{"formula": "bcc thallium", "xc": "GGA-PBEsol", "average volume per atom [Å³/atom]": 28.7, "expt.": "volume 29.25 Å³/atom (diffraction)"}
{"formula": "monoclinic Ca3AgAu2PSb2", "sg": "Pm", "xc": "GGA-PBEsol", "average volume per atom [Å³/atom]": 22.0}